Computed values

Task: estimate the HSE06 ΔSCF on r2SCAN+rVV10 geometries result for a surface Si atom (bonded to H and 3 Si; 0.3 Å below the adsorbate-free surface's top heavy atom) beside reacted trisilylamine (split into H8NSi3 (on Si) and H (on Si)) on clean Si(100)-p(2×2) surface with asymmetric dimers (adsorbed at a surface density of 0.85 × 10¹⁴ per cm²) (remark: its lab check passed, but had no case like this; other products may be lower).
Answer: binding energy Eb of the silicon 2p3/2 level with respect to the vacuum level of the surface without adsorbates (calibrated to one measured line) 104.41 eV and ΔEB(Si 2p3/2) relative to the substrate line 0.12 eV

Task: estimate the hybrid DFT (HSE06) result for interstitial F next to interstitial H in monoclinic HfO2 (P21/c) (charge +1, spin 1/2, about C1 symmetry, nucleus: Hf with 7 O at 2.05 to 2.32 Å and 1 F at 2.22 Å, 2.21 Å from the atom with the most spin) (remark: the isotropic part lacks core polarization).
Answer: principal component of A(¹⁷⁷Hf) with the smallest absolute value -6.79 MHz, intermediate-magnitude principal value of the ¹⁷⁷Hf hyperfine tensor -9.32 MHz and ¹⁷⁷Hf principal hyperfine coupling constant (largest in magnitude) -9.97 MHz

Task: estimate the optB86b-vdW result for multilayer MoSe2 (N = 4) with an AbA–CaC–AcA–CbC stacking arrangement (stacking notation starts at the bottom, capitals mark anions) (remark: not checked against measurements).
Answer: electrostatic potential offset of layer 2 relative to layer 1 (averaged over each layer's atoms, layers labelled from the bottom) 58.5 mV, electrostatic potential offset of layer 3 relative to layer 2 (averaged over each layer's atoms, layers labelled from the bottom) 0.0 mV and electrostatic potential offset of layer 4 relative to layer 3 (averaged over each layer's atoms, layers labelled from the bottom) -58.5 mV

Q: What does rev-vdW-DF2 give for a (101)-oriented tetragonal Al3V surface (No. 139) (outer planes as cut: Al/V/Al/Al at depths of 0.0/0.9/1.7/2.6 Å, axes: 3.8 × 3.8 × 8.3 Å) (remark: not checked against measurements)?
A: The vacuum work function is 4.64 eV.

Q: What does HSE06-D3//r2SCAN+rVV10 give for trifluoroacetylacetone (enol) adsorbed on bare anatase TiO2(101) (molecular adsorption, coverage 0.86 nm⁻²) (remark: not checked against measurements)?
A: The E_ads (negative for stable adsorption) is -1.24 eV.

Task: estimate the PBE0-D3(BJ)//ωB97X-D3(BJ) (ωB97X-V for some structures) result for the gas-phase reaction RuO4 + Si(NH2)(OSiH3)3 → RuO3(OSi(OSiH3)3)(NH2) (second reactant: a molecular model of an amino group on oxide; surface modeled: silicon oxynitride) (remark: not checked against measurements; one step's saddle wasn't found in DFT).
Answer: enthalpy of the singlet transition state for step 2 of 2 relative to the separated reactants at 298 K 70.9 kJ/mol

Task: estimate the CCSD(T)//ωB97X-D3(BJ) result for the gas-phase dissociative electron attachment e⁻ + InCl(OEt) → In(OEt)⁻ + Cl (remark: not checked against measurements).
Answer: thermodynamic threshold energy at 0 K 1.76 eV

Q: What does rev-vdW-DF2 give for Zr2Al3 (Fdd2)?
A: The E_f is -0.53 eV per atom.
When it is measured, the formation enthalpy is -298 kJ/mol, or -0.6177 eV/atom (orthorhombic Al3Zr2 type (oF40), 298 K, solution calorimetry in liquid Al).